We ran HSE06 on ScGaAl2N4 (P4mm) (-1% uniaxial strain along [100]) and found that its calculated smallest direct gap is 1.876 eV. As measured, unstrained Bi2Te3 (R-3m) has a smallest direct gap of 0.18 eV. When rhombohedral Bi2Te3 (R-3m) (+2% (0001) biaxial strain, out-of-plane dimension fixed) is calculated with RPBE+D3, the calculated smallest direct gap is 0.298 eV. When tetragonal HfS2 (P42/nmc) is calculated with PBE0@PBE, the calculated smallest direct gap is 2.287 eV. When Hg3S2Te (C2) (+2.4% biaxial strain in the (100) plane) is calculated with GW (G0W0 from PBE), the calculated smallest direct gap is 1.221 eV. When Y2CdSe4 (Fd-3m) (at 1.5 GPa) is calculated with HSE06@PBE, the calculated smallest direct gap is 1.407 eV. When a sheet of WSe2 (under an in-plane biaxial strain of +1%) is calculated with r2SCAN+rVV10, the calculated smallest direct gap is 1.561 eV. When tetragonal ZrHfSe4 (P-4m2) is calculated with GW (G0W0 from PBE), the calculated smallest direct gap is 0.755 eV. We ran r2SCAN+rVV10 on tetragonal ZrPbO3 (P4mm) (+2% (001) biaxial strain, out-of-plane dimension fixed) and found that its calculated smallest direct gap is 2.920 eV. When orthorhombic GeSi3O8 (Cmmm) (+1.12% [010]/[001] shear strain) is calculated with HSE06@PBE, the calculated smallest direct gap is 5.926 eV. When rhombohedral Mg4Cd3S4Se3 (R3m) (-2.4% isotropic strain within the (11-20) plane) is calculated with PBEsol, the calculated smallest direct gap is 1.157 eV. As measured, Y2O3 (Ia-3) has a band gap of 5.6 eV (approximate). We ran HSE06@PBE on Y2O3 (R-3c) and found that its calculated smallest direct gap is 6.202 eV. When orthorhombic AlGaInN3 (Imm2) (+3.6% (001) biaxial strain, out-of-plane dimension fixed) is calculated with HSE06@PBE, the calculated smallest direct gap is 1.942 eV. When In0.5Ga1.5O3 (alloy, monoclinic beta-Ga2O3 type (dominant), C2/m) is measured, the band gap is 4.55 eV (film). When rhombohedral Ga3InO6 (R3) is calculated with WC, the calculated smallest direct gap is 2.231 eV. When a sheet of MoWSe4 (ε = +2.4% along the shortest lattice translation, zero transverse strain) is calculated with PBEsol, the calculated smallest direct gap is 1.462 eV. When GeTi2O6 (C222) is calculated with PBEsol (remark: doubtful), the calculated smallest direct gap is 3.765 eV. When trigonal Al4TeSe2S (P3m1) (+0.75% [1-100]/[0001] shear strain) is calculated with HSEsol, the calculated smallest direct gap is 2.023 eV. We ran B3PW91 on cubic BaCl2 (Fm-3m) (+1.5% axial strain along [001] at fixed cross-section) and found that its calculated smallest direct gap is 7.380 eV. When orthorhombic Sn3GeO8 (Cmmm) is calculated with r2SCAN+rVV10, the calculated smallest direct gap is 1.531 eV. Experimentally, TiMgO3 (R-3) has a band gap of 3.7 eV (geikielite). We ran PBEsol0 on geikielite (TiMgO3) and found that its calculated smallest direct gap is 6.001 eV. We ran LDA on cubic BiTiBaNaO6 (F-43m) (under 12 GPa pressure) and found that its calculated smallest direct gap is 1.581 eV. When tetragonal TiCa2GeN4 (I-4) (-3% isotropic strain within the (001) plane) is calculated with PBEsol, the calculated smallest direct gap is 2.912 eV. We ran HSE06@PBE on monoclinic Sn2SrO3 (P21/m) and found that its calculated smallest direct gap is 2.568 eV. When monoclinic Bi2TlRbO4 (C2) (-1% uniaxial deformation along [100]) is calculated with PBE+D3(BJ), the calculated smallest direct gap is 2.248 eV. When calcite-type AlBO3 (R-3c) is calculated with HSE06@PBE, the calculated smallest direct gap is 8.028 eV. We ran PBE0@PBE on LuAlO3 (Imma) (+3% shear strain between [100] and [010]) and found that its calculated smallest direct gap is 7.163 eV. We ran HSE06@PBE on orthorhombic AgNa4Cl5 (Immm) and found that its calculated smallest direct gap is 4.561 eV. When Sr2NCl (R-3m) (+1% biaxial strain in the (0001) plane) is calculated with PBE, the calculated smallest direct gap is 1.866 eV. When tetragonal GeTiO4 (P-421m) (+0.8% isotropic strain within the (001) plane) is calculated with PBE, the calculated smallest direct gap is 1.481 eV. When CdZn2O3 (I-4m2) is calculated with HSE06@PBE, the calculated smallest direct gap is 1.710 eV. When hexagonal Li3N (P6/mmm) is calculated with PBE, the calculated smallest direct gap is 1.319 eV. We ran LDA on Mo2SeTe3 (P3m1) (+2.4% biaxial strain in the (0001) plane) and found that its calculated smallest direct gap is 0.641 eV. We ran GW (G0W0 from PBE) on rhombohedral AlYO3 (R32) (+2% isotropic strain within the (0001) plane) and found that its calculated smallest direct gap is 5.596 eV.